1. chalcopyrite AgAlSe₂, P at the Se position, 1-in-16 replacement: DD-r2SCANH calculated widest gap near the Fermi level 1.366 eV, calculated gap between filled and empty levels 1.359 eV, net spin moment of the cell 1 μB, largest spin moment on one atom 0.357 μB [measured: undoped AgAlSe2 (I-42d): band gap 2.7 eV (powder, diffuse reflectance)]
2. stannite-type Cu₂CdGeTe₄: r2SCAN0 (remark: doubtful) calculated widest gap near the Fermi level 1.410 eV